Computed values

crystal  space group  system  method  remark  result  experimental value
scheelite lutetium orthovanadate  -  substitutional Ca on the Lu site (Ca_Lu), 1/4 substitution  hybrid DFT (HSE06)  -  calculated widest gap near the Fermi level 3.675 eV; calculated gap between filled and empty levels 0.000 eV; net spin moment of the cell 1 μB; largest spin moment on one atom 0.159 μB  undoped LuVO4 (I41/amd): band gap = 3.8 eV (single crystal)
wurtzite-derived zinc silicon nitride  -  substitutional Rh on the Zn site (RhZn), 1/8 substitution  r2SCAN+D3(BJ)  -  calculated widest gap near the Fermi level 1.099 eV; calculated gap between filled and empty levels 1.099 eV  -
LaYO3  P6/mmm  -  DFT (r2SCAN)  -  calculated widest gap near the Fermi level 2.240 eV; calculated gap between filled and empty levels 2.240 eV  -
YSc₂In₃N₆  #99  -  r2SCAN+D3(BJ)-ATM  -  calculated widest gap near the Fermi level 0.794 eV; calculated gap between filled and empty levels 0.794 eV  -
MgZnO2  Cmmm  -  hybrid DFT (HSE06)  -  calculated widest gap near the Fermi level 3.661 eV; calculated gap between filled and empty levels 3.661 eV  MgZnO2 (alloy, P63mc): band gap = 4.5 eV (film)
CdSb₂Se₄  #12  substitutional Bi on the Sb site (BiSb), 1/12 substitution  BEEF-vdW  -  calculated widest gap near the Fermi level 0.727 eV; calculated gap between filled and empty levels 0.727 eV  -
karrooite (magnesium dititanate)  -  substitutional Pd on the Ti site (PdTi), 1/12 substitution  hybrid DFT (HSE06)  -  calculated widest gap near the Fermi level 3.583 eV; calculated gap between filled and empty levels 3.583 eV  undoped MgTi2O5 (pseudobrookite, Cmcm): band gap = 3.4 eV
TiPdPb  #216  substitutional Al on the Pb site (AlPb), 1/8 substitution  DD-r2SCANH  doubtful  calculated widest gap near the Fermi level 0.479 eV; net spin moment of the cell 0.250 μB; largest spin moment on one atom 0.050 μB  -
Rb₂CdFCl₃  #71  -  hybrid DFT (HSE06)  -  calculated widest gap near the Fermi level 4.938 eV; calculated gap between filled and empty levels 4.938 eV  -
BaP₁₀  #36  substitutional Sb on the P site (SbP) (site 6 of 8), 1/60 substitution  r2SCAN0  -  calculated widest gap near the Fermi level 2.599 eV; calculated gap between filled and empty levels 2.599 eV  -
Mg2Cd2S3Te  R3m  I substituting for Te, 1 in 4  SOGGA  -  calculated widest gap near the Fermi level 0.959 eV; calculated gap between filled and empty levels 0.000 eV  -
MgBeZnTe₃  #156  -  PBE0-1/3  -  calculated widest gap near the Fermi level 4.040 eV; calculated gap between filled and empty levels 4.040 eV  -
tetradymite-type Bi₂Se₂Te  -  substitutional Ge on the Se site (GeSe), 1/14 substitution  PBEsol+D3(BJ)  -  calculated widest gap near the Fermi level 0.225 eV; calculated gap between filled and empty levels 0.046 eV  undoped Bi2Se2Te (alloy, R-3m): band gap = 0.25 eV (ARPES at 10-80 K)
ilmenite-type zinc metasilicate  #148  substitutional Na on the Zn site (NaZn), 1/8 substitution  DFT (PBEsol)  -  calculated widest gap near the Fermi level 4.002 eV; calculated gap between filled and empty levels 0.000 eV  -
Si₂CN₄  #41  substitutional Mn on the Si site (MnSi), dopant: Mn, 25%  PBEsol+U+SOC  doubtful  calculated widest gap near the Fermi level 1.276 eV  -
Al5As4Sb  Cm  neutral Al vacancy (site 5 of 5), 50-atom cell  HSE12  doubtful  calculated widest gap near the Fermi level 0.904 eV; net spin moment of the cell 3 μB  -
Cu₂InGaSe₂Te₂  #5  substitutional As on the Te site (AsTe), dopant: As, 25%  hybrid DFT (HSE06)  -  calculated widest gap near the Fermi level 0.594 eV; calculated gap between filled and empty levels 0.000 eV  -
SnGeBi₂Te₅  #160  -  HLE17  -  calculated widest gap near the Fermi level 0.350 eV; calculated gap between filled and empty levels 0.350 eV  -
Hg4SiSe6  Cc  -  sX-LDA  -  calculated widest gap near the Fermi level 0.588 eV; calculated gap between filled and empty levels 0.588 eV  -
BaYAgTe3  Cmcm  Sr substituting for Ba, 1 in 6  DFT (r2SCAN)  -  calculated widest gap near the Fermi level 1.099 eV; calculated gap between filled and empty levels 1.099 eV  -
Ca₃ScCoO₆  #167  -  HSE03  -  calculated widest gap near the Fermi level 4.340 eV; calculated gap between filled and empty levels 4.340 eV  -
rhombohedral BiAlO3  R3c  Pd substituting for Al, 1 in 8  r2SCANh  -  calculated widest gap near the Fermi level 2.064 eV; calculated gap between filled and empty levels 2.064 eV; net spin moment of the cell 1 μB; largest spin moment on one atom 0.633 μB  -
gallium(I) tetrachloroaluminate (GaAlCl₄)  #14  substitutional S on the Cl site (SCl) (site 2 of 4), 1/16 substitution  DFT (LDA)  -  calculated widest gap near the Fermi level 2.624 eV; calculated gap between filled and empty levels 0.321 eV  -
hexagonal InGaO₃  #194  substitutional H on the O site (HO) (3-fold site), 1/18 substitution  hybrid DFT (HSE06)  -  calculated widest gap near the Fermi level 3.439 eV; calculated gap between filled and empty levels 0.000 eV  undoped InGaO3 (β-Ga2O3 type, C2/m): band gap = 3.3 eV (approximate)
RbZn2BO3Cl2  R32  Ge substituting for B, 1 in 4  hybrid DFT (HSE06)  doubtful  calculated widest gap near the Fermi level 2.235 eV  undoped RbZn2BO3Cl2 (R32): optical gap = 6.26 eV (UV absorption)
Mg3CdZn2O6  C222  -  hybrid DFT (HSE06)  -  calculated widest gap near the Fermi level 3.180 eV; calculated gap between filled and empty levels 3.180 eV  -
magnesium orthosilicate (Mg₂SiO₄)  #164  substitutional Pt on the Si site (PtSi), 1/6 substitution  r2SCAN+rVV10  -  calculated widest gap near the Fermi level 2.302 eV; calculated gap between filled and empty levels 2.302 eV  undoped Mg2SiO4 (forsterite, Pnma): band gap = 8.4 eV (single crystal)
In₄Al₄P₅Sb₃  #6  substitutional Si on the P site (SiP) (site 4 of 5), 1/10 substitution  DFT (r2SCAN)  -  calculated widest gap near the Fermi level 0.469 eV; calculated gap between filled and empty levels 0.000 eV  -
InSbTe2  R3m  -  B3PW91  -  calculated widest gap near the Fermi level 0.617 eV; calculated gap between filled and empty levels 0.617 eV  -
MnB₂TiO₆  #148  substitutional Al on the B site (AlB), dopant: Al, 12.5%  DFT (LDA)  -  calculated widest gap near the Fermi level 0.994 eV; calculated gap between filled and empty levels 0.994 eV  -
MgZn₃S₂Te₂  #156  -  r2SCAN+D3(BJ)-ATM  -  calculated widest gap near the Fermi level 0.590 eV; calculated gap between filled and empty levels 0.590 eV  -
Mg₂Cd₃Zn₃S₈  #6  neutral F interstitial (Fᵢ), supercell of 32 atoms  DFT (PBEsol)  -  calculated widest gap near the Fermi level 1.814 eV; calculated gap between filled and empty levels 0.000 eV  -